First-principles data

At the r²SCAN+rVV10 level, USnTe4 in P2/m shows a net spin moment of 0.00 μB/atom.
According to rev-vdW-DF2, beta-lead(II) oxide in Pbcm has a net spin moment of 0.00 μB/atom.
At the r2SCAN level, orthorhombic molybdenum monoboride shows a net spin moment of 0.00 μB/atom.
According to r2SCAN, Pr2AlTe in Cmcm (remark: 4f moments left out) has a net spin moment of 0.00 μB/atom.
According to r2SCAN, Rb2SiSb2 in Ibam has a net spin moment of 0.00 μB/atom.
According to r2SCAN, CuInGeSe4 in I-4 has a net spin moment of 0.00 μB/atom.
At the HSE06 level, KCdI3 in Pnma shows a net spin moment of 0.00 μB/atom.
At the r2SCAN level, BiSc6Se4 in Cmcm shows a net spin moment of 0.00 μB/atom.
According to HSE06, Ag2CdSiS4 in Pc has a net spin moment of 0.00 μB/atom.
According to r2SCAN, RbTa(PO4)2 in C2/m has a net spin moment of 0.00 μB/atom.
As measured, Fe3Sn2 (R-3m) has a net moment of 1.26 μB/atom (roughly, at 5 K, by magnetometry, on a single crystal). According to r2SCAN, kagome Fe3Sn2 has a net spin moment of 1.47 μB/atom.
At the r2SCAN level, Y2Fe3Al in R-3m shows a net spin moment of 0.00 μB/atom.